{"formula": "TiPd2", "sg": "I4/mmm", "case": "+2% uniaxial strain along [100]", "xc": "r2SCAN", "computed electronic band gap [eV]": 0.0}
{"formula": "Zr4N3", "sg": "I4/mmm", "xc": "HSE06", "computed electronic band gap [eV]": 0.0}
{"formula": "Ge4C", "sg": "R3m", "case": "biaxially strained by +3% in the (0001) plane, cell otherwise fixed", "xc": "AM05", "computed electronic band gap [eV]": 0.0}
{"formula": "ordered BeHg0.5Zn0.5Te2", "sg": "P3m1", "xc": "LDA", "computed electronic band gap [eV]": 0.5}
{"formula": "Na2MgSiSe4", "sg": "I-42m", "case": "on the lattice of Na2CdSiSe4", "xc": "PBEsol+D4", "computed electronic band gap [eV]": 2.1}
{"formula": "CsK2OI", "sg": "P4/mmm", "xc": "sX-LDA", "computed electronic band gap [eV]": 1.3}
{"formula": "ordered GeZr0.5Ti0.5O4", "sg": "Imm2", "case": "keeping the Hf2ZrTiO8 lattice", "xc": "HSE06", "computed electronic band gap [eV]": 2.7}
{"formula": "Ga3Al2BP6", "sg": "P3m1", "case": "on the lattice of Ga3Al2BAs6", "xc": "r2SCAN", "computed electronic band gap [eV]": 0.8}
{"formula": "Y2CuAl3", "sg": "P3m1", "xc": "HSEsol", "computed electronic band gap [eV]": 0.0}
{"formula": "NiF3", "sg": "Pm-3m", "xc": "PBEsol", "computed electronic band gap [eV]": 0.0}
{"formula": "Pd2In3", "sg": "P-3m1", "case": "-2.4% strain applied along the [0001] axis", "xc": "r2SCAN", "computed electronic band gap [eV]": 0.0}
{"formula": "ordered Hg0.25Zn0.75Se0.5Te0.5", "sg": "R3m", "case": "under uniaxial strain of +2% in the [1-100] direction, other dimensions fixed", "xc": "PBEsol", "computed electronic band gap [eV]": 0.0}
{"formula": "LaIr2B2N", "sg": "I4/mmm", "xc": "SCAN+rVV10", "computed electronic band gap [eV]": 0.0}
{"formula": "LiNbF6", "sg": "C2/m", "xc": "HSE06", "computed electronic band gap [eV]": 7.5}
{"formula": "ordered BaGaTa0.5Nb0.5O5", "sg": "P-1", "case": "biaxial ε_∥ = -1.2%, (001) plane", "xc": "vdW-DF3-opt2", "computed electronic band gap [eV]": 3.2}
{"formula": "Zr2V3Al", "sg": "R-3m", "xc": "HSE06", "computed electronic band gap [eV]": 0.0}
{"formula": "B4N2PAs", "sg": "R3m", "case": "under uniaxial strain of +2.4% in the [11-20] direction, other dimensions fixed", "xc": "r2SCAN", "computed electronic band gap [eV]": 0.3}
{"formula": "TeSeO6", "sg": "R-3", "case": "+1.2% uniaxial strain along [0001]", "xc": "N12-SX", "computed electronic band gap [eV]": 2.5}
{"formula": "SrCu2GeP", "sg": "I4mm", "case": "keeping the SrPd2GeP lattice", "xc": "optB88-vdW", "computed electronic band gap [eV]": 0.0}
{"formula": "SrS2", "sg": "Immm", "xc": "B3PW91", "computed electronic band gap [eV]": 2.1, "experimental value": "SrS2 (C2/c): band gap 2.47 eV (nanostructure, diffuse reflectance)"}
{"formula": "Ga3NPSb", "sg": "P3m1", "xc": "HSE06", "computed electronic band gap [eV]": 0.0}
{"formula": "ordered Zr0.25Ti0.75Cu", "sg": "P4mm", "xc": "HSE06", "computed electronic band gap [eV]": 0.0}
{"formula": "BiMoN3", "sg": "Cmcm", "case": "biaxial ε_∥ = -1%, (001) plane", "xc": "HSE06", "computed electronic band gap [eV]": 1.0}
{"formula": "ordered Mg0.75Zn0.25Se0.25Te0.75", "sg": "Cm", "case": "biaxial ε_∥ = +1.5%, (100) plane", "xc": "TASK", "computed electronic band gap [eV]": 3.3}